Calculated properties

tetragonal NiAl4 in I4/m, #87, (001) in-plane biaxial strain of +1.2% | LDA | density of states within about 0.2 eV of the Fermi energy 0.419 states/eV per atom
monoclinic Sr3Al2In4 in C2/m, #12 | GGA-PBEsol | lattice parameter a 11.68 angstrom | lattice parameter b 4.864 angstrom | length of lattice vector c 9.355 angstrom | volumetric mass density 5.112 g/cm³ | mean NN distance 2.970 angstrom | angle between the a and c axes of the conventional cell 108.4 degrees
triclinic C6H16Al2Cl4N2 in P-1, #2 | PBEsol+D3 | calculated band gap 5.56 eV
monoclinic SnSiO3 in P2/c, #13 | DD-RSH-CAM | calculated band gap 4.25 eV
tetragonal Ni2C in P42/mnm, #136, fixed Ni2N cell | OFR2 | density of states within about 0.2 eV of the Fermi energy 0.333 states/eV per atom
L21 Ni2MnGa | r²SCAN | calculated band gap 0.00 eV [experimental value: Ni2MnGa (phase not stated): band gap = 0 eV (metallic, no gap)]
hexagonal Ca2In in P-62m, #189, fixed Sr2In cell | r²SCAN | density of states within about 0.2 eV of the Fermi energy 0.673 states/eV per atom | G_VRH 9.68 GPa | Young's modulus (Voigt–Reuss–Hill average) 22.93 GPa | C11 25.08 GPa | C12 6.21 GPa | C13 8.50 GPa
trigonal IrNi3Co6Al2 in P3m1, #156 | HSE | density of states within about 0.4 eV of the Fermi energy 0.389 states/eV per atom | spin polarization near the Fermi level -39.82 % | maximum site-projected spin moment 2.193 μB
MnGe in P213, +1.5% uniaxial strain along [001] | r²SCAN | magnetic moment per atom 1.13 μB/atom [experimental value: unstrained MnGe (cubic B20 (FeSi type), P213): saturation moment per atom = 1 μB (ceramic, high-field magnetisation)]
triclinic Tl2YBiS4 in P-1, #2 | PET-OMAD-S (machine-learned potential) | G_VRH 18.31 GPa | Young's modulus (Voigt–Reuss–Hill average) 49.15 GPa | ω_max(Γ) of the simulation cell 264.2 cm⁻¹ | total energy minus that of the P2/m configuration in which 46% of pairs are unlike 146.3 meV atom⁻¹ | polycrystalline Poisson's ratio ν (Hill average) 0.342 | longitudinal sound velocity v_l (polycrystalline) 3.311 km s⁻¹
rocksalt cerium monosulfide | HSE | B_0 99 GPa [experimental value: bulk modulus = 82 GPa]
InAl4P4As in I-4, on the lattice of GaAl4P4As | r²SCAN | B_0 100 GPa
trigonal Ba5TaSb3O15 in P3m1, #156 | mBJ | CBM effective mass 0.51 mₑ
orthorhombic gallium(II) sulfide in Pnnm, #58, initial space group P21/c | GGA-PBEsol (remark: doubtful) | calculated band gap 2.02 eV [experimental value: GaS (β): band gap = 2.5 eV (indirect)]
Ag2InSeS2 in Cc, +3% biaxial strain in the (001) plane | GGA-PBEsol | volume 24.8 A^3/atom
tetragonal Fe2Ni9Pb in P4/mmm, #123 | r²SCAN | ΔH_f -0.01 eV per atom
tetragonal vanadium digermanide in I4/mmm, #139 | HSE | B_0 155 GPa
triclinic Sc4Ta2O11 in P-1, #2 | HSE | calculated band gap 5.26 eV
monoclinic ordered CdSe0.125S0.375Te0.5 in Pm, #6 | HSE | lattice parameter a 7.658 angstrom | lattice parameter b 4.421 angstrom | length of lattice vector c 14.70 angstrom | volumetric mass density 5.368 g/cm³ | mean NN distance 2.659 angstrom | angle between the a and c axes of the conventional cell 100.0 degrees
NiTa2Cl12 in P-1, -2.4% uniaxial strain along [100] | PBEsol+DMFT | largest screened d-shell local moment in the paramagnetic phase 1.864 μB | largest instantaneous d-shell magnetic moment 1.903 μB
trigonal bismuth oxide in P31c, #159 | r²SCAN | volume 16.0 A^3/atom [experimental value: Bi2O3 (P-421c): volume = 16.91 Å³/atom (diffraction)]
tetragonal SrLa2Te2F4 in I4/mmm, #139, +1% uniaxial strain parallel to [001] | HSE | lattice parameter a 4.221 angstrom | length of lattice vector c 21.44 angstrom | volumetric mass density 6.056 g/cm³ | mean NN distance 2.718 angstrom | minimum first-shell distance around La 2.643 angstrom | maximum distance from La to its first-shell neighbors 2.643 angstrom
monoclinic TaNbO5 in Pm, #6, +2.4% biaxial strain parallel to (001), zero out-of-plane strain | r²SCAN (remark: doubtful) | reciprocal of the direction-averaged inverse hole effective mass 2.213 mₑ | E_strained − E_unstrained 26.10 meV atom⁻¹
La6GeTe3S2 in C2/m, -1.2% uniaxial strain along [010] | r²SCAN | lattice parameter a 7.592 angstrom | lattice parameter b 12.95 angstrom | length of lattice vector c 7.873 angstrom | volumetric mass density 6.116 g/cm³ | mean NN distance 3.057 angstrom | minimum first-shell distance around La 2.981 angstrom